crystal	space group	system	theory	remark	formation energy per atom [eV atom⁻¹]	experiment
defect chalcopyrite cadmium gallium selenide	-	-	PET-OMAD-S (machine-learned potential)	-	-0.59	-
ordered Ge0.5SiSn0.5C	Cm	-	PET-OMAD-S (machine-learned potential)	-	0.29	-
Ti3Pb	P63/mmc	-	rSCAN	doubtful: it includes the strain energy of another functional's geometry	-0.11	-
ordered Zr0.5Ti0.5Si	P21/m	-	r2SCAN meta-GGA	doubtful: it includes the strain energy of another functional's geometry	-0.86	-
ordered Si0.5Ge0.5O2	C2221	-	DFT (PBE)	-	-2.20	-
GaAl4P3As2	R3m	-	WC	doubtful: it includes the strain energy of another functional's geometry	-0.51	-
cotunnite-type zirconium dioxide	Pnma	-	r2SCAN meta-GGA	doubtful: it includes the strain energy of another functional's geometry	-3.71	ZrO2 (monoclinic, P21/c): formation enthalpy = -258.5 kcal/mol (298 K)
Ti3WC4	R-3m	-	PET-MAD-S 1.6 (machine-learned potential)	-	-0.80	-
AlIn2P2Sb	Imm2	-	DFT (PBEsol)	-	-0.18	-
Co2NiSi6	P-3m1	-	DFT (PBE)	doubtful: it includes the strain energy of another functional's geometry	-0.38	-
C38-type manganese aluminum germanide	-	-	r2SCAN meta-GGA	doubtful: it includes the strain energy of another functional's geometry	-0.19	-
arsenic selenide (As2Se3)	C2/m	-	r²SCAN+D3(BJ)	doubtful: it includes the strain energy of another functional's geometry	-0.11	As2Se3 (rhomb): formation enthalpy = -0.2125 eV/atom (298 K)
ZnGeHfSnO6	R3	-	DFT (PBEsol)	-	-2.02	-
rhombohedral antimony triselenide	-	-	PBE+D4	-	-0.27	Sb2Se3 (Pnma): formation enthalpy = -128 kJ/mol, or -0.265 eV per atom (at 298.15 K, by direct synthesis calorimetry)
Ni3Co3Fe2	P-4m2	-	optB88-vdW	doubtful: it includes the strain energy of another functional's geometry	-0.04	-
HfZrN2	C2/m	-	DFT (PBEsol)	doubtful: it includes the strain energy of another functional's geometry	-2.17	-
Ga3Li2NaS3Se3	P31m	-	RPBE	doubtful: it includes the strain energy of another functional's geometry	-0.76	-
RuNiAl2	P4/mmm	-	DFT (PBE)	-	-0.68	-
Zr6CN5	C2/m	-	PW91	doubtful: it includes the strain energy of another functional's geometry	-1.85	-
MgCaSr2C4O12	Pm	-	r2SCAN meta-GGA	-	-2.38	-
potassium bismuthate (KBiO3)	R-3	-	PBEsol+D3	-	-1.24	-
Ta3CoS6	P6322	-	PET-OMat-S (machine-learned potential)	-	-0.99	-
Nb2TaHf2N5	Imm2	-	SCAN	doubtful: it includes the strain energy of another functional's geometry	-1.41	-
ordered Sn0.5Si0.5O2	I41md	-	SevenNet-l3i5 (machine-learned potential)	-	-1.99	-
SnTi3Se8	P-3m1	2D sheet, 1L	PET-OMat-S (machine-learned potential)	doubtful: it includes the strain energy of another functional's geometry	-0.87	-
SnMg3Ge2Si2N8	P1	-	SevenNet-0 (machine-learned potential)	-	-0.66	-
ordered Sn0.75Ge0.25C	Pm	-	DFT (PBE)	-	0.75	-
ordered Sn0.5Ge0.5	P3m1	-	DFT-LDA	doubtful: it includes the strain energy of another functional's geometry	0.08	-
SnKCsCl6	F-43m	-	DFT (PBE)	-	-1.53	-
epsilon-indium monoselenide	-	-	DFT-LDA	-	-0.50	InSe (phase not stated): formation enthalpy = -28 kcal/mol (298 K)
Zr3SeS5	-	2D sheet	DFT (PBEsol)	-	-1.55	-
InAlSc4N6	Cmmm	-	PBE+rVV10L	-	-1.43	-